Q: What does r²SCAN give for Rb4HgP2 (#166)?
A: The lowest optical-branch frequency at the BZ center (negative for an imaginary mode) is 38.98 cm⁻¹, the average lattice thermal conductivity at 300 K is 0.915 W/m·K, the κ_lat ⊥ c at 300 K is 0.933 W/m·K, the lattice thermal conductivity parallel to c (300 K) is 0.879 W/m·K and the orientation-averaged phonon thermal conductivity at 300 K for isotopically pure material is 0.917 W/m·K.

Task: estimate the PET-MAD-S 1.6 (machine-learned potential) result for CaAg2Ge2 (#139) (-1% uniaxial strain along [110]).
Answer: atomic volume 20.3 Å^3/atom
In experiments on unstrained CaAg2Ge2 (I4/mmm), the volume is 20.49 Å³/atom (diffraction).

Q: What does GGA-PBEsol give for Zn5SeS3Te (#8) (remark: doubtful)?
A: The εs is 10.1.

Q: What does rVV10 give for Hf3Se2 (#139) (remark: without LO-TO splitting)?
A: The highest Γ-point phonon frequency is 184 cm⁻¹.

Task: estimate the r²SCAN result for HfZrSi (#194).
Answer: E_form -0.58 eV atom⁻¹

Q: What does r²SCAN give for Hf6N2O (#162) (on the lattice of Ti6N2O)?
A: The calculated bandgap energy is 0.00 eV.

Q: What does GGA-PBEsol give for FeCu5Pt2 (#139) (remark: not the ground state)?
A: The DOS near EF (about ±0.4 eV) is 0.578 states/eV per atom, the DOS spin polarization near EF is -48.81 %, the modulus of rigidity (Hill average) is 76.23 GPa, the Young's modulus E in the Hill approximation is 202.8 GPa, the Γ-point frequency of the computational cell's topmost phonon branch is 259.8 cm⁻¹ and the largest single-site spin moment (m_max) is 3.007 Bohr magnetons.

Task: estimate the r²SCAN result for Zn4Te3Se (#8) (remark: doubtful: this method may have relaxed the cell to another structure than the given one).
Answer: me* 0.36 m0

Q: What does rVV10 give for Sn2O3 (#12) (+1% biaxial strain in the (001) plane)?
A: The lowest optical-branch frequency at the BZ center (negative for an imaginary mode) is 60.28 cm⁻¹.

Q: What does HSE give for Ag3SO4F (P-43m)?
A: The unit-cell parameter a is 5.056 Å, the ρ is 5.635 g/cc, the mean nearest-neighbor separation is 1.942 Å, the min. O–1NN distance is 1.479 Å and the longest O bond length in the first coordination shell is 1.479 Å.

Task: estimate the r2SCAN+D3(BJ) result for SiGeS2Se2 (#4).
Answer: atomic volume 25.7 Å^3/atom

Q: What does PET-OMAD-S (machine-learned potential) give for AuIn2Cu2Sb (#166)?
A: The E_form is -0.03 eV atom⁻¹.

Q: What does GGA-PBEsol give for PdAuIn4 (P4/mmm) (remark: without LO-TO splitting)?
A: The highest Γ-point phonon frequency is 166 cm⁻¹.

Q: What does r²SCAN give for LaInOSe2 (Aem2)?
A: The calculated minimum direct energy gap is 1.317 eV.

Q: What does MS2 give for WMoRhPt (#47)?
A: The DOS near EF (about ±0.2 eV) is 0.642 states/eV per atom and the average band velocity magnitude at EF is 4.545 10⁵ m/s.

Q: What does HISS give for V6Pd2CuAu (#38)?
A: The atomic volume is 13.6 Å^3/atom.

Task: estimate the HSE result for YZrO2 (#123) (remark: doubtful: it includes the strain energy of another functional's geometry).
Answer: E_form -2.53 eV atom⁻¹

Task: estimate the r²SCAN result for Ga4Al3N7 (#160).
Answer: calculated bandgap energy 2.29 eV

Q: What does DD-RSH-CAM give for YBS3 (#12) (+2.25% biaxial strain in the (001) plane, other dimensions held)?
A: The calculated minimum direct energy gap is 2.927 eV.

Q: What does GGA-PBEsol give for ilmenite-type ZnSiO3 (R-3)?
A: The calculated bandgap energy is 3.90 eV.

Q: What does GGA-PBEsol give for YAl3 (#166)?
A: The C33 is 175.6 GPa, the C44 is 65.53 GPa, the Poisson's ratio (Voigt–Reuss–Hill average) is 0.181, the speed of sound (longitudinal, polycrystalline) is 6.760 km s⁻¹, the shear sound speed (polycrystalline) is 4.220 km s⁻¹ and the elastic Debye temperature θD is 520.7 K.

Q: What does PET-OMat-S (machine-learned potential) give for Au3TaTe4 (#215)?
A: The atomic volume is 32.4 Å^3/atom.

Task: estimate the MGGAC result for Ag3AlGa2S6 (#157).
Answer: calculated bandgap energy 1.95 eV

Q: What does PET-OMAD-S (machine-learned potential) give for Nb5Ta2 (#166)?
A: The lowest optical-branch frequency at the BZ center (negative for an imaginary mode) is 75.44 cm⁻¹.